DFT results

compound & space group & system & lab value & theory & remark & highest Γ-point phonon frequency [cm⁻¹] \\
\hline
scheelite-type yttrium orthovanadate & - & uniaxial strain ∥ [001]: +1% & unstrained YVO4 (I41/a): highest zone-centre phonon = 829 cm⁻¹ (Raman) & DFT-PBEsol & without LO-TO splitting & 832 \\
cubic HfNbCr4 & F-43m, #216 & (110) biaxial strain, ε = +3% & - & DFT-PBEsol & without LO-TO splitting & 372 \\
tetragonal TiHfGa6 & P4/mmm, #123 & - & - & DFT-PBEsol & without LO-TO splitting & 234 \\
hexagonal HfWS2Te2 & P-6m2, #187 & - & - & rVV10 & without LO-TO splitting & 357 \\